With DFT-PBEsol, we obtain for FeLa3O9Ti2 [P4/mmm, tetragonal] a volume of 11.6 Å³ per atom.
With DFT (LDA), we obtain for thallium bismuth selenide [R-3m, rhombohedral] a volume of 28.6 Å³ per atom.
With PBEsol+D3(BJ), we obtain for ordered Cd0.5Mg0.5Se [P3m1, trigonal] a volume of 26.4 Å³ per atom.
Experimentally, unstrained O4SnW (Pnna) has a volume of 13.65 Å³/atom (diffraction). Calculations on orthorhombic O4SnW (-1.2% isotropic strain within the (010) plane) with DFT-r2SCAN yield a volume of 13.6 Å³ per atom.